{"compound": "Sr2TiRuO6", "space_group": "P4/mmm", "system": "at 2 GPa", "method": "SCAN", "remark": "doubtful", "average DOS within approximately ±0.2 eV of the Fermi level [states/eV per atom]": 0.330, "spin polarisation near the Fermi level [%]": 16.42, "largest atomic spin magnetic moment [Bohr magnetons]": 0.317}
{"compound": "Pb1 Si2", "space_group": "C2/m, no. 12", "system": "+1.6% biaxial strain in the (001) plane", "method": "GGA-PBE", "volume [Å³ per atom]": 27}
{"compound": "L12 Pt3Zn", "space_group": "Pm-3m", "method": "GGA-PBE", "volume [Å³ per atom]": 15, "observed": "volume 14.75 Å³/atom (diffraction)"}
{"compound": "Mg1 O2 Zn1", "space_group": "R-3m, no. 166", "method": "HSE06@PBE", "theoretical minimum direct band gap [eV]": 5.212, "observed": "Mg1 O2 Zn1 (alloy, P63mc): band gap 4.5 eV (film)"}
{"compound": "MnPbSTe", "space_group": "R3m", "method": "GGA-PBEsol", "remark": "not the ground state", "total magnetic moment per atom [Bohr magnetons per atom]": 1.2}
{"compound": "Ni5AuZn6", "space_group": "Pmmm", "system": "+3% biaxial strain in the (100) plane, other dimensions held", "method": "DFT-LDA", "average DOS within approximately ±0.4 eV of the Fermi level [states/eV per atom]": 0.385, "strain energy Es [meV atom⁻¹]": 25.78, "average of the two in-plane principal stresses (tension taken as positive) [GPa]": 10.77}
{"compound": "Al1 Bi2 O6 Sc1", "space_group": "R-3, no. 148", "method": "DFT-LDA", "remark": "doubtful: it includes the strain energy of another functional's geometry", "E_f [eV/atom]": -2.5}
{"compound": "Pb3Hf2TiO9", "space_group": "P4/mmm", "system": "at 12 GPa", "method": "GGA-PBE", "theoretical bandgap energy [eV]": 1.7}
{"compound": "B6N5P", "space_group": "P-6m2", "method": "PBE+D3(BJ)", "theoretical minimum direct band gap [eV]": 0.495}
{"compound": "Ag1 Cu1 S1", "space_group": "Pnma, no. 62", "method": "GGA-PBEsol", "E_f [eV/atom]": -0.1}
{"compound": "MgLa2S4", "space_group": "Fd-3m", "method": "DFT-LDA", "theoretical minimum direct band gap [eV]": 1.303}
{"compound": "Ga1 Mn6 N2 Zn1", "space_group": "Fm-3m, no. 225", "method": "DFT-LDA", "volume [Å³ per atom]": 10}
{"compound": "Ga2 In2 Se3 Te1", "space_group": "P3m1, no. 156", "system": "+1.2% shear strain between [11-20] and [0001]", "method": "PBE+D3(BJ)", "strain energy Es [meV atom⁻¹]": 0.116, "shear stress τ [GPa]": 0.110}
{"compound": "C4 Hf3 Nb3", "space_group": "P3m1, no. 156", "method": "r2SCAN+rVV10", "remark": "doubtful: it includes the strain energy of another functional's geometry", "E_f [eV/atom]": -0.7}
{"compound": "In1 K1 O6 Sn2", "space_group": "P4/mmm, no. 123", "method": "PBE+D3(BJ)", "volume [Å³ per atom]": 13}
{"compound": "Br2 Cs2 F4 Zr1", "space_group": "P4/mmm, no. 123", "method": "GGA-PBE", "volume [Å³ per atom]": 28}